{"compound": "rhombohedral TaMo6", "space_group": "R-3m", "system": "(0001) surface plane, film 12.7 angstroms in thickness", "method": "r2SCAN", "mean distance to the nearest neighbour [Å]": 2.651, "distance between the film's outermost nuclei [Å]": 11.46, "shortest distance between two atoms [Å]": 2.528}
{"compound": "rhombohedral Ni6Zn8Ga", "space_group": "R-3", "method": "HSE12s", "density of states within about 0.4 eV of the Fermi level [states/eV per atom]": 0.355}
{"compound": "Ta3AlC2 MAX phase", "system": "bismuth on the aluminum site, substitution level 1/8", "method": "HSE06", "density of states within about 0.4 eV of the Fermi level [states/eV per atom]": 0.204}
{"compound": "trigonal Co5Ni3Ag2", "space_group": "P3m1", "system": "cadmium on the silver site (next to 6 Ag, 3 Co and 3 Ni), dopant: Cd, 25%", "method": "HSE06", "density of states within about 0.4 eV of the Fermi level [states/eV per atom]": 0.264, "spin polarisation near the Fermi level [%]": -17.01, "net spin moment of the cell [μB]": 26.38, "largest spin moment on one atom [μB]": 2.300}
{"compound": "monoclinic K2CdSnS4", "space_group": "C2", "system": "neutral potassium self-interstitial, 32-site supercell", "method": "LDA", "remark": "doubtful: the moment doesn't fit the electron count, so bands are partly filled on this k-mesh", "net spin moment of the cell [μB]": 0.749, "largest spin moment on one atom [μB]": 0.196}
{"compound": "hexagonal LaAgCuZn3", "space_group": "P-6m2", "system": "neutral vacancy on the copper sublattice, 36-site supercell", "method": "r2SCAN", "density of states within about 0.4 eV of the Fermi level [states/eV per atom]": 0.487}
{"compound": "Ru5NiAl6", "space_group": "P4/mmm", "system": "Mn substituting for Ru (site 3 of 3), 1 in 20", "method": "LDA", "remark": "doubtful: it includes the strain energy of another functional's geometry", "substitution energy [eV]": 1.0}
{"compound": "tetragonal WPt4", "space_group": "I4/m", "method": "PBEsol", "energy of formation [eV per atom]": -0.3}
{"compound": "trigonal YScCu2O4", "space_group": "P-3m1", "method": "PBEsol", "elastic constant C33 [GPa]": 331.8, "elastic constant C44 [GPa]": 15.64, "Poisson's ratio (Hill average)": 0.371, "longitudinal speed of sound in a polycrystal [km/s]": 6.187, "transverse speed of sound in a polycrystal [km/s]": 2.800, "elastic Debye temperature [K]": 391.6}
{"compound": "hexagonal tantalum diselenide", "space_group": "P-6m2", "system": "ultrathin sheet, layer count 2", "method": "GAM", "work function [eV]": 5.3, "expt.": "TaSe2 (P63/mmc): work function 5.5 eV (film, 4 layers, in-situ ultraviolet photoemission)"}
{"compound": "monoclinic Zn2Si3O8", "space_group": "C2/m", "system": "neutral vacancy on the oxygen sublattice (next to 1 Si), 39 atoms per supercell, pure elements as reference", "method": "r2SCAN+rVV10", "defect formation energy [eV]": 4.5}
{"compound": "hexagonal SrRh6SiAs3", "space_group": "P-6m2", "system": "neutral silicon antisite on the arsenic site, 33-site supercell", "method": "PBEsol", "density of states within about 0.4 eV of the Fermi level [states/eV per atom]": 0.431}